β-lead dioxide was studied in HSE, where its formation enthalpy equals -0.79 eV/atom. In the lab, it shows a formation enthalpy of -277.4 kJ/mol (plattnerite, 298.15 K).
holmium diboride (space group P6/mmm) was studied in GGA-PBEsol, where its unit-cell edge length a equals 3.256 angstrom and its length of lattice vector c equals 3.793 angstrom. Measurements on it find a = 3.279, c = 3.811 Å (AlB2 type, high-pressure synthesis).
CaTiSiO5 (space group C2/c) was studied in GGA-PBE, where its isotropic shear modulus equals 71.1 GPa, its E_iso equals 178 GPa, its isotropic Poisson's ratio equals 0.254, its C11 equals 173 GPa, its C12 equals 73.4 GPa and its C13 equals 58.6 GPa.
nickel subsulfide (space group R32) was studied in GGA-PBEsol, where its magnetic moment equals 0.00 μB per atom.
Dy3Ga5O12 garnet was studied in GGA-PBEsol, where its low-frequency dielectric constant equals 13.3. Experimentally, it has a static permittivity of 12.36 (two-terminal capacitance at 1 MHz).
NaCl-type ytterbium monosulfide was studied in HSEsol, where its theoretical smallest valence-to-conduction band separation at the same k-point equals 1.00 eV.
Within GGA-PBE, Bi2 Mo1 O6 (space group P2_1/c) is found to have a low-frequency dielectric constant of 36.2.
Within r²SCAN, Na (space group Im-3m) is found to have a K_0 of 8 GPa. In the lab, it shows a bulk modulus of 6.8 GPa (experimental value quoted from Kittel's table).
Within HSE06 with spin-orbit coupling, Na2 O12 Se4 Zn3 (space group C2/c) (geometry optimized with r2SCAN) is found to have a theoretical E_gap of 5.11 eV.
Within r2SCAN+U, rutile MnF2 (space group P42/mnm) is found to have a cell volume per atom of 13.2 Å³ per atom. Experimentally, MnF2 (P42/mnm) has a volume of 13.10 Å³/atom (diffraction).
Within HSE, zirconium silicate (space group I4_1/amd) is found to have a C33 of 491 GPa, a C44 of 111 GPa and a C66 of 49.7 GPa. In the lab, ZrSiO4 (I41/amd) shows a C33 of 490 GPa (zircon, single crystal, set iii of three), a C44 of 113.6 GPa (ultrasonic pulse superposition and phase comparison) and a C66 of 48.92 GPa (zircon, 293 K, resonant ultrasound spectroscopy).
Within SCAN, strontium lithium nitridoaluminate (space group P-1) is found to have a cell volume per atom of 11.4 Å³ per atom.
Al1 H1 Li1 O5 P1 (space group P-1) was studied in r2SCANh, where its unit-cell edge length a equals 5.021 angstrom, its cell parameter along the b axis equals 5.177 angstrom, its length of lattice vector c equals 7.022 angstrom, its α equals 106.55 deg, its lattice angle β equals 109.37 deg and its angle between the a and b axes equals 97.88 deg. Experiment gives Al1 H1 Li1 O5 P1 (P-1) a = 5.18, b = 7.15, c = 5.04 Å (triclinic montebrasite, structure determination from earlier work, on the paper's own axes).
Within r2SCAN0, chalcopyrite zinc germanium arsenide (geometry optimized with r2SCAN) is found to have a theoretical E_gap of 1.84 eV. Experiment gives ZnGeAs2 (I-42d) a band gap of 1.15 eV (chalcopyrite, 300 K).
orthorhombic cesium lead bromide was studied in optB88-vdW (remark: it relaxed far from the starting structure), where its formation enthalpy equals -1.37 eV/atom.
Bi3 Cl1 O4 (space group C2/c) was studied in HSEsol, where its formation enthalpy equals -1.23 eV/atom.
C15 LaIr2 was studied in BEEF-vdW, with its ensemble's spread, where its formation enthalpy equals -0.74 eV/atom.
FeSi2 (space group Cmce) was studied in r2SCAN+D4, where its magnetic moment equals 0.00 μB per atom.
livingstonite (HgSb4S8) was studied in GGA-PBE (remark: of the electrons alone, at long wavelengths), where its index of refraction (n) equals 3.22 and its refractive index anisotropy (Δn) equals 0.785.
iridium was studied in GGA-PBEsol, where its K_0 equals 389 GPa. Measurements on it find a bulk modulus of 355 GPa (fcc).
rubidium cobalt fluoride (space group Pm-3m) was studied in rVV10, where its cell volume per atom equals 14.3 Å³ per atom.
Within r²SCAN, P1 Rb1 Se6 (space group Pca2_1) is found to have a unit-cell edge length a of 12.009 angstrom, a cell parameter along the b axis of 6.982 angstrom and a length of lattice vector c of 11.680 angstrom. When it is measured, a = 11.776, b = 6.858, c = 11.46 Å (293 K, diffraction, on the paper's own axes).
trippkeite copper(II) metaarsenite was studied in vdW-DF-cx, where its Cu spin magnetic moment m_s equals 0.62 μB.
K2SO4 (space group Pnma) was studied in PBEsol, harmonic, on the crystal relaxed again in that (remark: without LO-TO splitting), where its highest optical phonon frequency at Γ equals 1141 cm⁻¹. When K2SO4 (Pnma) is measured, the highest zone-centre phonon is 1146 cm⁻¹ (powder, Raman).